Calculated properties

Within SevenNet-0 (machine-learned potential), RuNb (space group P4/mmm) (external pressure of 3 GPa) is found to have a volume of 16.0 Å³/atom. Experiment gives RuNb (P4/mmm) at ambient pressure a volume of 15.88 Å³/atom (diffraction).